Simulation summary

r2SCAN meta-GGA predicts that La2AuGe2 [I41/amd] has an atomic volume of 25.6 Å³ per atom. r2SCAN meta-GGA predicts that BaNi2Cu2Au2ZnSn2 [I4/mmm, #139] has an atomic volume of 19.1 Å³ per atom. r2SCANh gives Th3Ir2Ga2 [Immm, #71] an atomic volume of 23.1 Å³ per atom. r2SCAN meta-GGA predicts that Fe2Co4AlSi [P4/mmm, #123] has an atomic volume of 11.1 Å³ per atom. GGA-PBEsol gives YCoC [P4_2/mmc, #131] an atomic volume of 14.6 Å³ per atom. r2SCAN meta-GGA gives RbNbO3 [P4mm, #99] an atomic volume of 16.2 Å³ per atom. In experiments on RbNbO3 (P-1), the volume is 17.24 Å³/atom (diffraction). r2SCAN+rVV10 predicts that Si3BP5 [Cm, #8] has an atomic volume of 19.5 Å³ per atom. r2SCAN+rVV10 predicts that SiAs2Se5 [C2/m, #12] has an atomic volume of 25.4 Å³ per atom. r2SCAN+rVV10 predicts that YC [Pna2_1, #33] has an atomic volume of 17.2 Å³ per atom. r2SCAN meta-GGA predicts that Cu3ZnO4 [Pm] has an atomic volume of 10.2 Å³ per atom. r2SCAN meta-GGA predicts that CaIn2TiO6 [R3, #146] has an atomic volume of 12.4 Å³ per atom. r2SCAN meta-GGA gives Li2Mn3Ga2Te8 [F222, #22] an atomic volume of 31.0 Å³ per atom.